tetradymite-type Sb₂SeTe₂, [11̄00]–[0001] shear strain: +4.5% | rVV10 | lowest zone-center optical phonon frequency (negative if imaginary) 39.72 1/cm
Hf₂N₄NbTi (space group P2/m) | GGA-PBEsol | DOS near EF (about ±0.2 eV) 0.383 states/eV per atom | GH 176.8 GPa | Young's modulus E in the Hill approximation 441.2 GPa | Poisson's ratio νH in the Hill approximation 0.248 | speed of sound (longitudinal, polycrystalline) 7.006 km s⁻¹ | shear sound speed (polycrystalline) 4.055 km s⁻¹
BIr (space group P4/nmm) | GGA-PBEsol | basal-plane ρλ 9.211 10⁻¹⁶ Ω m² | ρλ along the c-axis 21.59 10⁻¹⁶ Ω m²
Te (space group Pm3̄m) | PET-OMAD-S (machine-learned potential) | mean atomic volume 31.1 Å³ per atom; vs experiment: Te (P3121): volume = 33.99 Å³/atom (diffraction)
ilmenite-type LiO₃Ta | r²SCAN+D3(BJ) | mean atomic volume 11.0 Å³ per atom; vs experiment: LiO3Ta (R3c): volume = 10.56 Å³/atom (diffraction)
epsilon-In₂S₃, +1% (101̄0) biaxial strain | GGA-PBEsol | mean atomic volume 22.2 Å³ per atom; vs experiment: unstrained In2S3 (R-3c): volume = 21.83 Å³/atom (diffraction)
GeRuTi (space group P6₃/mmc) | GGA-PBEsol | second-order elastic constant C44 21.52 GPa | unscreened plasma energy averaged over polarisation directions 5.449 eV | ħω_p,ab 4.827 eV | intraband plasma frequency ωp (E ∥ c) 6.516 eV | direction-averaged ρλ 8.754 10⁻¹⁶ Ω m² | basal-plane ρλ 11.43 10⁻¹⁶ Ω m²
CdAl4As4S (space group R3m), +0.75% biaxial strain in the (0001) plane | r²SCAN | theoretical Eg^dir 2.044 eV
TiPdSi (space group P63mc) | r²SCAN | DOS near EF (about ±0.2 eV) 0.353 states/eV per atom | unscreened plasma energy averaged over polarisation directions 1.930 eV | ħω_p,ab 2.092 eV | intraband plasma frequency ωp (E ∥ c) 1.554 eV | direction-averaged ρλ 36.52 10⁻¹⁶ Ω m² | basal-plane ρλ 35.67 10⁻¹⁶ Ω m²
BaF₆Hf (space group R3̄m) | GGA-PBEsol | GH 21.47 GPa | Young's modulus E in the Hill approximation 56.83 GPa | second-order elastic constant C11 92.35 GPa | second-order elastic constant C12 46.69 GPa | second-order elastic constant C13 26.69 GPa
Cl₃I₃In₂KY (space group P1) | HSE06 | theoretical density 3.473 g/cm3 | average nearest-neighbour interatomic distance 2.890 angstrom | unit cell dimension a 7.734 angstrom | cell length b 7.967 angstrom | lattice parameter c 8.171 angstrom | average distance between each Cl atom and its closest neighbour 2.618 angstrom
P₂Ta (space group Immm) | GGA-PBEsol | DOS near EF (about ±0.2 eV) 0.120 states/eV per atom | unscreened plasma energy averaged over polarisation directions 1.728 eV | direction-averaged ρλ 80.19 10⁻¹⁶ Ω m²